DFT results

1. TlMnF₃ (space group Pm-3m, #221), +1.5% axial strain in the [001] direction: r²SCAN V/N 15.2 Å³/atom
2. cubic Rb2SiF6 (space group Fm-3m): GGA-PBE computed band gap 6.95 eV
3. Sc2InAlN4 (space group P2/m), -1.5% biaxial strain in the (001) plane: LDA distance from Al to its farthest first-shell neighbor 2.137 angstrom, εzz (z normal to the (001) plane) 0.716 %
4. In₃TeSeS (space group Cm, #8), (100) biaxial strain, ε = -1%: PBE+D3(BJ) computed min. direct gap 0.376 eV
5. CrNO₄ (space group Cmcm, #63): SevenNet-0 (machine-learned potential) (remark: doubtful: it relaxed to a cell whose proportions differ from the given one's by over 8%) shear modulus (VRH average) 16.17 GPa, isotropic Young's modulus in the Voigt–Reuss–Hill (VRH) scheme 43.73 GPa, Poisson's ratio (Voigt–Reuss–Hill average) 0.352, polycrystalline P-wave velocity 4.881 km/s, transverse elastic wave velocity in the polycrystal 2.333 km/s, Debye temperature (elastic) 340.1 K
6. Cu2PbGeS4 (space group I-4): r²SCAN computed band gap 0.83 eV; vs experiment: Cu2PbGeS4 (trigonal): band gap = 1.55 eV
7. NbWTaS6, sheet: LDA (remark: doubtful) E_vac − EF 6.04 eV
8. CdZn2S3 (space group P3m1), -0.8% biaxial strain in the (0001) plane: HSE06@PBE computed min. direct gap 2.492 eV
9. AlNbO₄ (space group Pbcn, #60), (001) biaxial strain, ε = -1.2%: PBE0 computed band gap 5.02 eV
10. layered alpha-LiAlO₂, (0001) biaxial strain, ε = +1.5%: rigid-ion Morse (force field) V/N 8.1 Å³/atom; vs experiment: unstrained LiAlO2 (P41212): volume = 10.43 Å³/atom (345 K, diffraction)
11. VSi5C6 (space group P-4m2), +0.75% uniaxial strain along [001]: GGA-PBEsol density of states N(E) averaged over approximately EF ± 0.4 eV 0.206 states/eV per atom, energy difference ΔE with respect to the unstrained lattice 0.444 meV per atom, uniaxial stress (tension positive) 2.098 GPa
12. wurtzite AlN (space group P6₃mc, #186), +2.4% [11-20] uniaxial strain, lateral dimensions fixed: GGA-PBE energy difference ΔE with respect to the unstrained lattice 6.833 meV per atom, uniaxial stress (tension positive) 8.340 GPa
13. HfSi (space group Cmmm), started as Amm2: GGA-PBE calculated density 9.715 g cm⁻³, mean NN distance 2.723 angstrom, a 3.888 angstrom, b 4.764 angstrom, c-axis length 3.812 angstrom, smallest separation between any hafnium atom and another atom 2.723 angstrom; vs experiment: HfSi (FeB type, Pnma): density = 10.27 g/cm³
14. HfCrN₂ (space group P-6m2, #187): GGA-PBE density of states N(E) averaged over approximately EF ± 0.2 eV 0.486 states/eV per atom, spin polarisation of the electronic states near the Fermi level 29.25 %, largest atomic spin magnetic moment 1.662 Bohr magnetons
15. ordered Ba₀.₅Sr₀.₅ZrO₃ (space group I-42m, #121): HSE06@PBE computed min. direct gap 5.390 eV
16. W₃SnSSe₇ (space group P3m1, #156): PBE+rVV10L density of states N(E) averaged over approximately EF ± 0.4 eV 0.171 states/eV per atom
17. CoPt₄Ni₃ (space group P4mm, #99): LDA density of states N(E) averaged over approximately EF ± 0.2 eV 1.470 states/eV per atom, spin polarisation of the electronic states near the Fermi level -43.92 %, largest atomic spin magnetic moment 1.743 Bohr magnetons
18. TiTaC₂ (space group R-3m, #166), sheared by +1.8% between the [11-20] and [0001] axes: GGA-PBEsol mean NN distance 2.163 angstrom, smallest first-neighbour distance of titanium 2.155 angstrom, distance from Ti to its farthest first-shell neighbor 2.193 angstrom
19. NdGdV₂O₆ (space group P4/mmm, #123): GGA-PBE formation energy from the elements -2.78 eV per atom
20. ordered In₀.₆Ga₀.₄P₀.₂Sb₀.₈ (space group R3m, #160): PET-OMAD-S (machine-learned potential) elastic stiffness constant C44 19.80 GPa
21. CaZn₂Sb₂ (space group P-3m1, #164): PBEsol+D3(BJ) density of states N(E) averaged over approximately EF ± 0.2 eV 0.042 states/eV per atom
22. SrLaFe₂O₆ (space group P4/mmm, #123), in the ferromagnetic phase: GGA-PBE computed band gap 0.00 eV
23. rock-salt GaN (space group Fm-3m, #225): LDA bulk elastic modulus 244 GPa; vs experiment: bulk modulus = 208 GPa (NaCl type, high-pressure phase, equation-of-state fit, high-pressure X-ray diffraction)
24. ordered In₀.₅Ga₀.₅S (space group R3m, #160), (0001) biaxial strain, ε = +1%: PBE+D3(BJ) softest optical mode frequency at q = 0 (negative if unstable) 56.14 cm^-1